Simulation summary

We ran PBE on the (112̄0) anti-CdI2-type Ti₂O surface (4.5 Å film) and found that its workfunction is 3.3 eV.
When an I dopant on a Se site (site 1 of 3) in a sheet of Sb₂Se₃ (16.7% I) is calculated with r2SCAN (remark: doubtful), the CBM depth below vacuum is 4.3 eV.
When a (001) film of CoAl5 (about 13 Å thick ({111} on the underlying cubic axes), with Ga for the outermost Al) is calculated with PBEsol, the workfunction is 4.2 eV.
When MoNi4 in I4/m is calculated with MACE-MPA-0 (machine-learned potential), the volume per atom is 12 Å^3/atom. Measurements on MoNi4 (I4/m) find a volume of 11.66 Å³/atom (diffraction).